BiLu7Mo4O24 (C2) by r2SCAN+U → shear modulus 52 GPa, elastic modulus 137 GPa
B2O6ScV (R-3) by HSE06 hybrid DFT → theoretical lowest direct bandgap 3.55 eV
C2NSc2V (P63/mmc), spin-orbit: if heavy by phonons alone in r2SCAN, at 300 K → ρph(300 K) 21.43 μΩ-cm, conduction-electron mean free path at room temperature calculated with r2SCAN plus any correction for spin-orbit interaction 7.5 nm
AgCuMg2Sb2 (I-4c2) by r2SCAN+rVV10 → shear modulus 30.7 GPa, elastic modulus 80.2 GPa
AgAu2K2 (Immm) by r2SCAN+rVV10 → shear modulus 17 GPa, elastic modulus 46 GPa
NiAs-type NiTe (P63/mmc) by G₀W₀@r2SCAN → τe at 2 eV (G₀W₀) 2.9 fs, mean free path for inelastic scattering of 2 eV electrons at the G0W0 level 1.5 nm, mean free path for inelastic scattering of 5 eV electrons at the G0W0 level 2.6 nm, G0W0 hole lifetime at 2 eV 3.4 fs, inelastic scattering length of holes at 2 eV in the G0W0 approximation 0.3 nm
Be2N8Si5 (Pmn21), temperature: 300 by r2SCAN meta-GGA → lattice thermal conductivity along the c axis at room temperature (BTE, r2SCAN) 154.00 W/mK
Co3Fe4 (I4/mmm) by r2SCAN meta-GGA → maximum local magnetic moment 3.07 μ_B, μ0M 2.48 T, absolute value of the spin polarization at EF 26 %, min(E_non-FM) − EFM 129 meV per magnetic atom
KPZn (P63/mmc) by r2SCAN+rVV10 → density 3.16 g cm⁻³, energy relative to the most stable decomposition products -103 meV/atom, cohesive energy Ec 2.63 eV atom⁻¹
N2SrTi (P4/nmm) by HSE06 hybrid DFT → theoretical lowest direct bandgap 1.96 eV; vs measured: band gap = 1.63 eV (polycrystal, optical absorption edge)
AlCrN16Zr12 (P4/mmm) by DFT (PBEsol) → density 6.48 g cm⁻³, energy relative to the most stable decomposition products 27 meV/atom, DOS at EF 0.16 per eV per atom
Pt9SnTi2 (P-3m1) by r2SCAN meta-GGA → density 17.59 g cm⁻³, energy relative to the most stable decomposition products 19 meV/atom, cohesive energy Ec 6.02 eV atom⁻¹, DOS at EF 0.25 per eV per atom